Computed values

* Sc2InAlN4(010) slab in C2/m, 7.9 Å film: PBE ionisation energy 4.01 eV
* SnS(110) slab in Pnma, 5.6 Å film: PBEsol ionisation energy 5.17 eV; vs experiment: SnS (Pnma): ionisation energy 4.71 eV (single crystal, 300 K, XPS)
* SnSi3(100) slab in P2/m, 5.7 Å film, hydrogen-capped: HSE06@PBE ionisation energy 5.21 eV
* Ba2LaTaO6 in C2/m, (010) surface, 9.1 Å film: r2SCAN ionisation energy 5.25 eV
* SnGe2C3(010) slab in Imm2, 15.0 Å film, hydrogen-capped: HSE06@PBE ionisation energy 4.75 eV
* rhombohedral CsGeBr3 in R3m, (11-20) surface, 4.0 Å film: PBE0@PBE ionisation energy 6.67 eV
* rhombohedral LaGaO3 in R-3c, (11-20) surface, 11.2 Å film: PBE ionisation energy 6.12 eV
* Cd2PCl in P3m1, (11-20) surface, 4.3 Å film: SCAN ionisation energy 5.85 eV
* HfZrSe4(100) slab in I-4m2, 7.9 Å film: PBEsol (remark: doubtful: the cell's symmetry or starting geometry may have kept it from a lower structure) ionisation energy 5.45 eV
* theta-Al2O3(001) slab, 11.0 Å film: PBEsol ionisation energy 6.70 eV
* Sb2Te2S, sheet: HSE06@PBE ionisation energy 5.02 eV
* CuPt-type InGaAs2(11-20) slab, 6.2 Å film: PBE ionisation energy 4.85 eV
* SnO in Pmn2_1, freestanding sheet, 2 layers: optB88-vdW ionisation energy 5.24 eV; vs experiment: SnO (P4/nmm): ionisation energy 4.65 eV (film, p-type, measured in air, photoelectron spectroscopy in air)
* Si3C2Ge(110) slab in C222_1, 9.1 Å film: PW91 ionisation energy 4.70 eV
* AlTaO4(001) slab in C2/m, 6.1 Å film: HSE03 ionisation energy 7.76 eV
* Ga5AlN6(10-10) slab in P31m, 14.4 Å film: PW91 ionisation energy 5.86 eV
* stishovite (SiO2) in P4_2/mnm, (100) facet, 12.6 Å film: PBEsol ionisation energy 8.59 eV; vs experiment: SiO2 (amorphous): ionisation energy 9.4 eV
* MgCd3S2Se2(010) slab in Cm, 4.2 Å film: PBE ionisation energy 6.02 eV
* MgSiN2(11-20) slab in R-3m, 4.2 Å film: r2SCAN ionisation energy 4.09 eV
* orthorhombic GeS in Pnma, freestanding sheet, 1 layer: r2SCAN ionisation energy 5.17 eV; vs experiment: GeS (orthorhombic layered, Pnma): ionisation energy 5.74 eV (XPS)
* YNbO4(010) slab in P2/c, 10.8 Å film: r2SCAN ionisation energy 7.32 eV
* Ge2BiSb3Te8 in Cm, freestanding sheet, 2 layers: optB88-vdW (remark: doubtful) ionisation energy 4.29 eV
* corundum-type Ga2O3(0001) slab, 11.2 Å film: PBEsol ionisation energy 6.89 eV
* KNaTe in Pnma, (001) surface, 18.7 Å film: PBE+D4 ionisation energy 3.59 eV
* orthorhombic-I HfO2(001) slab in Pbca, 15.1 Å film: HSE06@PBE ionisation energy 8.37 eV
* Al2NP in P3m1, (11-20) surface, 5.2 Å film: PBE ionisation energy 5.36 eV
* Mo2SeTe3 in Pmn21, sheet, 2 layers: vdW-DF-cx (remark: doubtful) ionisation energy 4.74 eV
* B1 NaBr(110) slab, 16.7 Å film: HSE06@PBE ionisation energy 6.82 eV
* MgHg2S3 in P3m1, (11-20) surface, 8.2 Å film: PBEsol ionisation energy 5.87 eV
* InSe in R3m, freestanding sheet, 1 layer: PBE+D3 ionisation energy 6.00 eV
* PbGeBr2I2 in P2/m, freestanding sheet, 2 layers: LDA ionisation energy 6.44 eV
* In2Sb2SeTe5(010) slab in Cm, 4.3 Å film: PBE ionisation energy 5.32 eV